Compound	Symmetry	System	Theory	Remark	Result	lab value
hexagonal Ti3Ir2In3	P-62m	-	DFT (PBEsol)	doubtful	300 K lattice-scattering resistivity in the basal plane 89.00 μΩ cm; phonon-limited resistivity along the c axis at 300 K 41.14 μΩ cm; dimensionless electron–phonon coupling λel-ph 0.243; electron MFP at 300 K 5.558 nm	-
triclinic ordered GaSbTe0.5S1.5Se	P1	-	hybrid DFT (HSE06)	-	calculated electronic band gap 1.93 eV	-
tetragonal Co2Al3	I4/mmm	-	hybrid DFT (HSE06)	-	near-Fermi-level density of states (DOS, window half-width ≈ 0.2 eV) 0.201 states/eV per atom; spin polarization near the Fermi level 32.40 %; Hill shear modulus 88.42 GPa; E_VRH 221.3 GPa; single-crystal elastic constant C11 242.3 GPa; single-crystal elastic constant C12 113.5 GPa	-
tetragonal Ti2Ru3IrAl2	P4/mmm	-	DFT (PBEsol)	-	calculated electronic band gap 0.00 eV	-
orthorhombic SiSe2	Ibam	-	rVV10	doubtful: it relaxed to a cell whose proportions differ from the given one's by over 8%	atomic volume 28.2 Å^3/atom	volume 28.28 Å³/atom (diffraction)
Na2MgZrSe4	P2/m	+0.5% biaxial strain in the (010) plane	DFT (PBEsol)	-	energy difference ΔE with respect to the unstrained lattice 0.309 meV atom⁻¹; average in-plane stress (tensile positive) 0.433 GPa	-
trigonal ordered InP0.5As0.25Sb0.25	P3m1	external pressure of 4 GPa	DFT (r2SCAN)	-	a-axis lattice constant 4.224 Å; lattice constant c 13.97 Å; ρ 5.522 g/cm3; mean nearest-neighbour distance 2.565 Å; minimum distance from Sb to its nearest neighbors 2.698 Å; longest Sb bond length in the first coordination shell 2.769 Å	-
PbTe2	I4/mcm	+2.25% shear strain between [110] and [001]	DFT (LDA)	without LO-TO splitting	highest optical phonon frequency at Γ 165 1/cm	-
tetragonal PtAgCuAl	P42/mmc	-	DFT (PBEsol)	without LO-TO splitting	highest optical phonon frequency at Γ 309 1/cm	-
orthorhombic CsRbAgSb	Ama2	biaxially strained by -1.5% in the (001) plane	hybrid DFT (HSE06)	-	calculated electronic band gap 1.87 eV	-
tetragonal CoCuAl	I4mm	-	DFT (LDA)	doubtful: it includes the strain energy of another functional's geometry	heat of formation -0.25 eV/atom	-
orthorhombic SrAl2GaGe	Imm2	-	DFT (r2SCAN)	-	near-Fermi-level density of states (DOS, window half-width ≈ 0.2 eV) 0.293 states/eV per atom; isotropically averaged Drude plasma energy 4.866 eV; product of resistivity and electron mean free path, averaged over directions 18.91 10⁻¹⁶ Ω m²	-